Simulation summary

Task: estimate the r²SCAN result for Pb₄SnSe₂Te₃ (Imm2).
Answer: computed band gap E_g 0.60 eV

Q: What does GGA-PBEsol give for CaIn2As (P4/mmm)?
A: The computed band gap E_g is 0.00 eV.

Task: estimate the LDA result for C₄H₉NO₄Se (Pc) (at 3 GPa).
Answer: computed band gap E_g 3.37 eV

Q: What does rSCAN give for VNi₂Si₃ (Ibam)?
A: The computed band gap E_g is 0.00 eV.

In the lab, BiOF (P4/nmm) shows a band gap of 3.64 eV (optical gap).
Q: What does QSGW give for BiOF (R-3m)?
A: The computed band gap E_g is 4.96 eV.

Task: estimate the r²SCAN result for Cd₃Zn₄SSe₆ (Cm) (+0.75% uniaxial strain along [010]).
Answer: computed band gap E_g 1.40 eV

Task: estimate the rev-vdW-DF2 result for BI₃ (P6₃/m).
Answer: computed band gap E_g 2.56 eV

Task: estimate the GGA-PBEsol result for ScMn₆Al₂Ge₄ (P6̄m2) (spins alternating (0001) planes).
Answer: computed band gap E_g 0.00 eV

Experimentally, unstrained TiSi (Pnma) has a band gap of 0 eV (metallic, no gap).
Q: What does HSE12s give for B27 TiSi (+6.75% shear strain between [001] and [010])?
A: The computed band gap E_g is 0.00 eV.

Q: What does r²SCANh give for Na₂PtC₆N₆ (P3̄1m)?
A: The computed band gap E_g is 6.89 eV.

Task: estimate the HSE result for InGa₃Al₂N₆ (C222) (-3% biaxial strain in the (001) plane, other dimensions held).
Answer: computed band gap E_g 3.40 eV

Task: estimate the LDA result for Co₄Ga₃Ge (R3).
Answer: computed band gap E_g 0.00 eV

Q: What does HSE give for Sc5MnPd4 (P4/mmm) (spins ferromagnetic)?
A: The computed band gap E_g is 0.00 eV.

Task: estimate the PBEsol+SOC result for PuSe₂ (P4/nmm) (+1% biaxial strain in the (001) plane).
Answer: computed band gap E_g 0.00 eV

Task: estimate the HSE result for Sb₃GaPAs₃ (Cm) (on the lattice of In3GaPAs3).
Answer: computed band gap E_g 0.00 eV

In experiments on Bi2Te2Se (R-3m), the band gap is 0.3 eV (kawazulite, rhombohedral tetradymite-type, single crystal, 295 K, infrared reflectance with Kramers-Kronig analysis).
Q: What does HSE06+D3 give for tetradymite-type Bi2Te2Se (R-3m)?
A: The computed band gap E_g is 0.64 eV.

Task: estimate the HSE06+D3(BJ) result for BiSH (P3m1).
Answer: computed band gap E_g 0.24 eV

Task: estimate the HSE result for Au₂CoGeS₄ (Pmn2₁) (spins ferromagnetic).
Answer: computed band gap E_g 1.35 eV

Q: What does WC give for FeNi (Pmma) (on the lattice of FePd)?
A: The computed band gap E_g is 0.00 eV.

Task: estimate the PBEsol+D3(BJ) result for Ga₄NP₃ (P3m1) (+1% uniaxial strain along [1-100]).
Answer: computed band gap E_g 0.00 eV

Task: estimate the LDA result for Sc₂ZrIn (P4/mmm).
Answer: computed band gap E_g 0.00 eV

Task: estimate the HSE result for CdHg₂S₂Se (C2).
Answer: computed band gap E_g 1.66 eV

Task: estimate the SG4 result for YTiAu₆ (P1) (P1 order with 67% unlike pairs).
Answer: computed band gap E_g 0.00 eV

Task: estimate the r²SCAN result for Pd₉HfPb₂ (P3̄m1).
Answer: computed band gap E_g 0.00 eV

Task: estimate the GW (G0W0 from LDA) result for LiSr₂CuO₄ (P4/mmm) (on the lattice of LiSr2AgO4).
Answer: computed band gap E_g 1.85 eV

Q: What does rev-vdW-DF2 give for Ir₃Rh₃Pt₂Al₈ (Fmm2) (Fmm2 order with 43% unlike pairs)?
A: The computed band gap E_g is 0.00 eV.

Task: estimate the GGA-PBEsol result for Pt₂B (P4/mmm).
Answer: computed band gap E_g 0.00 eV

Task: estimate the HSE result for TiCo2Ga (Fm-3m) (remark: doubtful).
Answer: computed band gap E_g 0.00 eV

Q: What does HSE give for BaScAgSe₃ (P2₁/m) (+1.6% biaxial strain in the (001) plane)?
A: The computed band gap E_g is 1.58 eV.

Task: estimate the HSE result for HfSnPtS₆ (P3̄1c).
Answer: computed band gap E_g 2.27 eV

Task: estimate the LDA result for C₅H₁₂O₄ (I4̄) (at 2 GPa).
Answer: computed band gap E_g 4.97 eV

Q: What does HSE give for Sc₆TeS₄ (C2/m)?
A: The computed band gap E_g is 0.00 eV.